Calculated properties

Compound; Symmetry; System; Theory; Remark; Highest Γ-point phonon frequency [cm⁻¹]; experiment
Ca2LuWO6; C2/m; -; DFT-HSE06; "doubtful: the cells may be in different spin or electronic states, so their differences needn't come from the stated change; without LO-TO splitting"; 809; -
BaAs; P-6m2; lattice fixed to that of BaSb; SG4; without LO-TO splitting; 178; -
Y2PdGa; Amm2; -; DFT-HSE06; without LO-TO splitting; 189; -
Ag2SnF6; P-31m; lattice fixed to that of Na2SnF6; r2SCAN+D3(BJ)-ATM; without LO-TO splitting; 639; -
SnReS4; Cm; -; r2SCAN+rVV10; without LO-TO splitting; 406; -
Pb5Se3Te2; Immm; at 4 GPa; DFT-PBEsol; without LO-TO splitting; 150; -
ordered In0.4Ga0.6As0.8Sb0.2; Cm; -; MACE-MPA-0 (machine-learned potential); without LO-TO splitting; 234; -
La3Al2; Immm; -; PET-OMat-S (machine-learned potential); without LO-TO splitting; 292; -
W2CGe; R3m; -; SevenNet-0 (machine-learned potential); without LO-TO splitting; 605; -
Ti2GaO; R3m; -; DFT-PBEsol; without LO-TO splitting; 521; -
ordered Ga0.5Al0.5Se; P-6m2; lattice fixed to that of GaAlTe2; DFT (LDA); without LO-TO splitting; 416; -
Y6P3TeS2; C2/m; -; DFT-r2SCAN; without LO-TO splitting; 347; -
wurtzite-derived Zn2PN3; -; uniaxially strained by -1% along [100]; DFT-r2SCAN; without LO-TO splitting; 999; -
ScAu4; I4/m; -; PET-OMat-S (machine-learned potential); without LO-TO splitting; 204; -
BaSrMgMoO6; F-43m; -; DFT-r2SCAN; without LO-TO splitting; 808; -
half-Heusler HfRhSb; -; -; DFT-r2SCAN; without LO-TO splitting; 202; -
corundum-type indium sulfide; -; -; DFT-r2SCAN; without LO-TO splitting; 341; In2S3 (tetragonal defect spinel, I41/amd): highest zone-centre phonon 367 cm⁻¹ (Raman scattering)
VCr3B2; Fmm2; uniaxially strained by +1.6% along [001]; PET-OMat-S (machine-learned potential); without LO-TO splitting; 639; -
LiLuNiSn; F-43m; biaxial ε_∥ = -1%, (001) plane; DFT-r2SCAN; without LO-TO splitting; 390; -
Hg2CuSbS4; I-42m; -; DFT-HSE06; without LO-TO splitting; 274; -
SrRu2GeAs; I4mm; +3% biaxial strain in the (001) plane; DFT-PBEsol; without LO-TO splitting; 260; -
ZrSn; Cmcm; -; DFT-PBEsol; without LO-TO splitting; 218; -
ordered CdSiP1.5As0.5; C2; -; MACE-MPA-0 (machine-learned potential); without LO-TO splitting; 425; -
CaIrSn; P4/nmm; +3% biaxial strain in the (001) plane, other dimensions held; PET-OMat-S (machine-learned potential); without LO-TO splitting; 185; -